{"formula": "NiCu7", "sg": "Fm-3m, no. 225", "case": "point defect Ni(Cu)^{0} (next to 12 Cu), 32-atom cell, Ni-rich", "xc": "SCAN", "remark": "doubtful: it includes the strain energy of another functional's geometry", "formation enthalpy [eV]": 0.18}
{"formula": "Ag2LaLi", "sg": "P4/mmm, no. 123", "xc": "PET-OMAD-S (machine-learned potential)", "volume per atom [Å^3/atom]": 22.9}
{"formula": "galena (lead sulfide)", "xc": "GGA-PBE", "computed direct band gap [eV]": 0.292, "experimental value": "smallest direct gap = 0.41 eV (rocksalt, 300 K)"}
{"formula": "orthorhombic cesium lead bromide", "xc": "GGA-PBEsol", "E_form [eV per atom]": -1.44}
{"formula": "chromium thiophosphate (CrPS4)", "sg": "C2/m, no. 12", "case": "point defect V(Cr)^{0}, 36-atom cell", "xc": "rVV10", "computed maximum bandgap in the neighbourhood of the Fermi energy [eV]": 0.348, "computed energy separation between the highest filled and lowest empty states [eV]": 0.000, "experimental value": "undoped CrPS4 (C2/m): optical gap = 1.4 eV (optical absorption edge)"}
{"formula": "SnHfN2Cl2", "case": "free-standing 2D crystal", "xc": "BLYP", "CBM depth below vacuum [eV]": 5.60}
{"formula": "Cu2O", "sg": "Pn-3m", "case": "(111) surface, 7.3 Å film", "xc": "GGA-PBE", "CBM depth below vacuum [eV]": 4.23, "experimental value": "Cu2O (cuprite, Pn-3m): electron affinity = 3.2 eV"}
{"formula": "CuSe2", "sg": "Pa-3", "xc": "GGA-PBEsol", "DOS near E_F (about ±0.4 eV) [states/eV per atom]": 0.569}
{"formula": "marcasite iron ditelluride(001) surface", "case": "9.7 Å film", "xc": "GGA-PBE", "E_vac − E_F [eV]": 4.78}
{"formula": "TiW2HfSi4", "sg": "Pmm2", "case": "neutral Ti-on-Hf antisite, 32-atom cell", "xc": "LDA", "mean outward relaxation of the nearest neighbours around the defect [Å]": -0.038, "maximum host-atom displacement [Å]": 0.060}
{"formula": "SnSi3C2Ge2", "sg": "P3m1", "case": "Sb substituting for Sn, 1 in 4", "xc": "PBE+D3", "DOS near E_F (about ±0.4 eV) [states/eV per atom]": 0.169}
{"formula": "MoW2Si6", "sg": "C2/m, no. 12", "xc": "GGA-PBE", "lattice constant a [Å]": 12.05, "lattice parameter b [Å]": 4.564, "c-axis length [Å]": 4.547, "mass density [g/cm3]": 8.545, "⟨d_NN⟩ [Å]": 2.607, "β angle of the conventional unit cell [deg]": 100.7}